Calculated properties

When InSb (F-43m) is measured, the volume is 33.98 Å³/atom (diffraction). With PET-OMat-S (machine-learned potential), we obtain for InSb [Immm] a volume of 28.2 Å³/atom.